With PBE0, we obtain for cubic CaTiO3 [Pm-3m] a calculated direct band gap of 4.653 eV. As measured, CaTiO3 (orthorhombic perovskite, Pnma) has a smallest direct gap of 3.5 eV (Gamma-Gamma, approximate).

With r2SCANh, we obtain for chromium(VI) oxide [Ama2] (+1.6% equibiaxial strain in (010)) a calculated direct band gap of 3.017 eV. As measured, unstrained CrO3 (Ama2) has an optical gap of 2.0 eV (crystalline).

With HSE06 hybrid DFT, we obtain for barium monoxide [P4/nmm] a calculated direct band gap of 4.992 eV. As measured, BaO (NaCl type, Fm-3m) has a smallest direct gap of 3.98 eV (single crystal, 2 K, direct gap at X point).

With GW (G0W0@LDA), we obtain for ordered SnS1.5Se0.5 [P3m1] a calculated direct band gap of 1.457 eV.

With HSEsol, we obtain for PdPtSe4 [P2_1/c] (uniaxial ε_[001] = +2%, ε⊥ = 0) a calculated direct band gap of 1.286 eV.

With GGA-PBEsol, we obtain for ordered Si0.5Ge0.5 [P-6m2] (under biaxial strain of -1.5% in the (10-10) plane, other dimensions fixed) (remark: doubtful: the gap is so narrow that the bands may be crossed or inverted) a calculated direct band gap of 0.376 eV.

Calculations on ordered Al0.75In0.25P [P-43m] (+1% [001] uniaxial strain) with GGA-PBEsol yield a calculated direct band gap of 1.601 eV.

With HSE06@PBE, we obtain for GeHfO4 [Cmmm] a calculated direct band gap of 3.221 eV.

Calculations on zinc-blende GaAs [F-43m] (-1.5% biaxial strain in the (110) plane) with PBEsol+D3(BJ) yield a calculated direct band gap of 0.696 eV. Experiment gives unstrained GaAs (F-43m) a band gap of 1.4 eV (300 K).

Calculations on Ge4S2SeTe [Pm] (+2% biaxial strain in the (001) plane) with HSE06@PBE yield a calculated direct band gap of 1.300 eV.

With HSE06@PBE, we obtain for ordered Ga0.375Al0.625N [Cm] (-1.5% equibiaxial strain in (001)) a calculated direct band gap of 4.723 eV.

Calculations on hexagonal boron nitride (-1% [11-20] uniaxial strain) with r2SCAN meta-GGA yield a calculated direct band gap of 4.211 eV. Experimentally, BN (hexagonal (layered), P63/mmc) has a smallest direct gap of 6.42 eV (film, 300 K, photocurrent excitation spectroscopy).